Computed values

Crystal & Space group & Case & lab value & Method & Result \\
\hline
Al2C & P-3m1 & - & - & LDA & density of states within about 0.2 eV of the Fermi energy 0.146 states/eV per atom \\
ZrPd₃Au₂ & #65 & +1% biaxial strain in the (001) plane & - & r2SCAN & density of states within about 0.2 eV of the Fermi energy 0.323 states/eV per atom; strain energy Es 1.966 meV atom⁻¹; mean in-plane stress (negative in compression) 1.885 GPa \\
TiRu3 & Pm-3m & - & - & r2SCAN+rVV10 & density of states within about 0.2 eV of the Fermi energy 1.107 states/eV per atom; Fermi velocity averaged over the Fermi surface 4.536 10⁵ m/s \\
AlCu & #8 & - & - & HSE12s+SOC & density of states within about 0.2 eV of the Fermi energy 0.182 states/eV per atom \\
Ti4GaSn & P-6m2 & - & - & HLE17 & density of states within about 0.2 eV of the Fermi energy 1.035 states/eV per atom \\
fcc iridium & - & +1.6% biaxial strain in the (111) plane & Ir (Fm-3m): product of resistivity and mean free path 3.8 10⁻¹⁶ Ω m² (film, 295 K, by Fuchs' model, Fuchs-Sondheimer fit of resistivity against thickness) & optB86b-vdW & density of states within about 0.2 eV of the Fermi energy 1.011 states/eV per atom; Fermi velocity averaged over the Fermi surface 7.275 10⁵ m/s; unscreened plasma energy averaged over polarisation directions 10.24 eV; Drude ħω_p (ab-plane component) 10.26 eV; intraband plasma frequency ωp (E ∥ c) 10.21 eV; direction-averaged resistivity scaling figure of merit (ρ0λ) 3.781 10⁻¹⁶ Ω m² \\
AgCuAl₂ & #139 & - & - & HSE06 & density of states within about 0.2 eV of the Fermi energy 0.310 states/eV per atom; Fermi velocity averaged over the Fermi surface 9.854 10⁵ m/s \\
Ti₂SiC & #123 & - & - & AM05 & density of states within about 0.2 eV of the Fermi energy 0.219 states/eV per atom; Fermi velocity averaged over the Fermi surface 3.315 10⁵ m/s \\